Calculated properties

Task: estimate the r2SCAN+U result for Ta<sub>2</sub>VO<sub>6</sub> (P4<sub>2</sub>/mnm, no. 136).
Answer: theoretical density 8.09 g/cm³ and decomposition energy ΔE<sub>d</sub> (compound minus competing phases) -60 meV per atom

Q: What does r2SCAN give for Ti2C (R-3m)?
A: The theoretical density is 4.52 g/cm³, the cohesive energy is 6.39 eV per atom and the N(E<sub>F</sub>) is 0.671 per eV per atom.

Task: estimate the HSE06 result for Si<sub>3</sub>PCl (C2/m, no. 12).
Answer: calculated E<sub>gap</sub> 1.27 eV

Task: estimate the r2SCAN result for MgB<sub>2</sub>C<sub>3</sub> (C2/c, no. 15).
Answer: total magnetic moment per atom 0.00 μB/atom

Q: What does r2SCAN+rVV10 give for Bi2SiS5 (C2/c)?
A: The mean atomic volume is 24.7 Å^3/atom.

Task: estimate the r2SCAN+U result for VMoO<sub>3</sub> (R3c, no. 161).
Answer: total magnetic moment per atom 0.00 μB/atom

Q: What does r2SCAN+rVV10 give for Ga<sub>2</sub>SbAs<sub>3</sub> (P3m1, no. 156)?
A: The heat of formation is -0.28 eV per atom.

Q: What does r2SCAN+rVV10 give for La2FeS4 (I-42d)?
A: The mean atomic volume is 23.0 Å^3/atom.

Task: estimate the r2SCAN result for Ba<sub>2</sub>LaAg<sub>2</sub> (Cmcm, no. 63).
Answer: heat of formation -0.17 eV per atom

Task: estimate the r2SCAN result for Hf<sub>2</sub>W<sub>3</sub>Tc<sub>2</sub>Zn (P4/mmm, no. 123).
Answer: mean atomic volume 16.5 Å^3/atom

Q: What does r2SCAN give for Mn<sub>2</sub>RhIr (Cmmm, no. 65)?
A: The mean atomic volume is 13.6 Å^3/atom.

Q: What does a test of r2SCAN's magnetic order (no splitting calculated) give for AlOsO<sub>4</sub> (P-1, no. 2) (remark: not an altermagnet)?
A: The average altermagnetic spin splitting (HSE06) is 0.000 eV.

Task: estimate the r2SCAN result for KSrTiRuO<sub>6</sub> (Pmmm, no. 47).
Answer: heat of formation -2.43 eV per atom

Q: What does r2SCAN+rVV10 give for MgMo<sub>2</sub>Se<sub>7</sub> (P1, no. 1)?
A: The heat of formation is -0.71 eV per atom.

Q: What does r2SCAN+rVV10 give for the (201) CdTe surface (P4<sub>2</sub>/mnm, no. 136) (remark: perhaps lowered by a distortion)?
A: The surface formation energy is 0.33 J m⁻².

Q: What does r2SCAN+U give for SrCuCrF<sub>6</sub> (P2<sub>1</sub>, no. 4)?
A: The heat of formation is -3.05 eV per atom.

Q: What does HSE06 give for BaV<sub>2</sub>O<sub>2</sub>F<sub>8</sub> (I-42d, no. 122)?
A: The calculated lowest direct bandgap is 5.85 eV, the theoretical density is 1.64 g/cm³ and the decomposition energy ΔE<sub>d</sub> (compound minus competing phases) is 45 meV per atom.

Task: estimate the r2SCAN result for TiRuO4 (P21/c).
Answer: mean atomic volume 10.5 Å^3/atom

When BaTeO3 (P21/m) is measured, the optical gap is 3.8 eV (from a Tauc plot for direct transitions, at an unstated temperature, by diffuse reflectance, on a powder).
Q: What does HSE06 give for BaTeO<sub>3</sub> (P2<sub>1</sub>/m, no. 11)?
A: The calculated E<sub>gap</sub> is 3.89 eV.

Q: What does G₀W₀@r2SCAN, before the exciton give for BeAl2O4 (Pnma)?
A: The calculated E<sub>g</sub> (G0W0, no excitonic correction) is 10.04 eV.

Q: What does r2SCAN+U give for Ga<sub>3</sub>TiO<sub>6</sub> (R-3m, no. 166) (remark: the magnetic order is undecided)?
A: The total magnetic moment per atom is 0.03 μB/atom.

As measured, As2S3 (P-1) has a volume of 24.42 Å³/atom (diffraction). As measured, As2S3 (orpiment, P21/c) has a formation enthalpy of -88.7 kJ/mol (single crystal, 298 K).
Q: What does the learned potential PET-MAD, at its own relaxed structure and not DFT's give for As<sub>2</sub>S<sub>3</sub> (P-1, no. 2)?
A: The V<sub>0</sub> (MLIP-relaxed structure) is 26.63 Å^3/atom, the MLFF-predicted E<sub>form</sub> after MLFF relaxation is -0.159 eV per atom and the MLIP energy above competing phases (MLIP-relaxed structures) is -16 meV per atom.

Q: What does r2SCAN give for CaMnO2 (I-42d)?
A: The bulk modulus B<sub>0</sub> is 100 GPa.

Q: What does HSE06 give for Mg<sub>5</sub>Te<sub>4</sub>S (P2<sub>1</sub>/m, no. 11)?
A: The calculated lowest direct bandgap is 2.05 eV and the calculated band gap with SOC is 1.76 eV.